First-principles data

In the lab, unstrained La2O3 (P-3m1) shows a band gap of 5.4 eV. PBE gives A-type lanthana (biaxially strained by +1.5% in the (0001) plane) a calculated widest gap near the Fermi level of 3.731 eV and a calculated gap between filled and empty levels of 3.731 eV.

Measurements on CdIn2Se4 (P-42m) find a band gap of 1.55 eV (photocurrent spectral response in a photoelectrochemical cell). PBEsol gives pseudocubic cadmium indium selenide a calculated widest gap near the Fermi level of 0.866 eV and a calculated gap between filled and empty levels of 0.866 eV.

HSEsol gives a neutral Zr vacancy (next to 2 S and 4 Se) in Zr2Sn2S3Se5 in P1 (24-atom cell) a calculated widest gap near the Fermi level of 1.202 eV and a calculated gap between filled and empty levels of 1.202 eV.

r2SCAN+rVV10 gives LiNaO₆Ta₂ in R3 a calculated widest gap near the Fermi level of 3.807 eV and a calculated gap between filled and empty levels of 3.807 eV.

In the lab, undoped KTaO3 (Pm-3m) shows a band gap of 3.6 eV (powder, diffuse reflectance absorption spectroscopy). r2SCAN0 gives a neutral oxygen vacancy in cubic perovskite KTO (40-site supercell) (remark: doubtful: the moment doesn't fit the electron count, so bands are partly filled on this k-mesh) a calculated widest gap near the Fermi level of 3.268 eV, a calculated gap between filled and empty levels of 0.000 eV, a net spin moment of the cell of 1 μB and a largest spin moment on one atom of 0.067 μB.

WC predicts that indium on the magnesium site (site 3 of 3) in ordered MgSe₀.₄Te₀.₆ in C2/m (1-in-15 replacement) has a calculated widest gap near the Fermi level of 0.210 eV and a calculated gap between filled and empty levels of 0.000 eV.

PBEsol predicts that K3NdP2O8 in P21/m has a calculated widest gap near the Fermi level of 1.342 eV.

As measured, Ga0.75Al0.25As (alloy, F-43m) has a band gap of 1.81 eV (film, 300 K, direct, reflectivity). PBEsol predicts that ordered Ga₀.₇₅Al₀.₂₅As in Pmm2 has a calculated widest gap near the Fermi level of 0.724 eV and a calculated gap between filled and empty levels of 0.724 eV.